At the GGA-PBEsol level, CrAgSSe [No. 160] (uniaxially strained by +1.5% along [0001], zero transverse strain) shows a theoretical bandgap of 0.44 eV.
At the r²SCAN level, LiMoP2O8 [P3] shows a magnetization M of 0.08 μB/atom.
At the PBE+D3(BJ) level, ReTiS3Se [No. 156] shows a D(E) averaged from about 0.2 eV below to about 0.2 eV above E_F of 0.638 states/eV per atom.
According to PET-OMat-S (machine-learned potential), ordered Cd0.5Zn0.5Sb2 [No. 22] has a bulk modulus of 30 GPa.
At the r²SCAN level, a nanosheet of MoTe2 shows an average in-plane Young's modulus Y_2D of 81.91 N/m.
At the GGA-PBEsol level, normal spinel Mg2SnO4 [Fd-3m] shows a static relative permittivity of 9.7. Experimentally, Mg2SnO4 (alloy, Fd-3m) has a static permittivity of 7.6 (microwave cavity).
According to PET-OMAD-S+D3(BJ) (machine-learned potential), W2Mo2Se7Te [Pm] (+2% biaxial strain in the (001) plane) has a cell volume per atom of 19.8 Å³/atom.
According to SCAN, wurtzite LiCl has a cell volume per atom of 20.4 Å³/atom. When LiCl (Fm-3m) is measured, the volume is 17.00 Å³/atom (diffraction).